* wurtzite GaP (P6_3mc, #186): PBE0@PBE computed energy gap 2.70 eV; vs measured: GaP (wurtzite, P63mc): band gap 2.13 eV (nanostructure, 4 K)
* Ba3TaTi2O9 (Cmmm): PBEsol computed energy gap 0.00 eV
* MnBiO2S (Fmm2, #42): PBEsol computed energy gap 0.00 eV
* Ge2SSe (Pmn2_1, #31): r2SCAN computed energy gap 0.93 eV; vs measured: Ge2SSe (alloy, Pnma): band gap 1.28 eV (optical absorption)
* Si7C3Ge4 (Imm2): LDA computed energy gap 0.00 eV
* TaAlSr4O8 (C2/m, #12): HSE06 computed energy gap 4.44 eV
* GeSn2N4 (Pm, #6): PBE computed energy gap 0.52 eV
* Cd4SSeTe2 (Pm, #6), at 1.5 GPa: LDA computed energy gap 0.48 eV
* HfZrSe6, sheet: LDA+SOC (remark: doubtful: the gap is so narrow that the bands may be crossed or inverted) computed energy gap 0.03 eV
* AlFeLa2O6 (R-3, #148), +1.6% biaxial strain in the (0001) plane, other dimensions held: PBEsol (remark: doubtful: the run may have ended in a false, metastable or unconverged electronic or spin state) computed energy gap 0.00 eV
* ThGa (Cmcm): LDA computed energy gap 0.00 eV
* Ba2AsTaO6 (Pmm2, #25): HSE06 computed energy gap 0.00 eV
* ε-Ti2N (P4_2/mnm, #136), +1% biaxial strain in the (001) plane, other dimensions held: PBE computed energy gap 0.00 eV
* alpha-PbCsI3, at 1 GPa: HSE06@PBE computed energy gap 1.64 eV
* TlAl3Mg10 (Cm, #8): r2SCAN computed energy gap 0.00 eV
* GaBNAs (P-6m2, #187), -1% uniaxial strain along [11-20]: HSE06@PBE computed energy gap 1.01 eV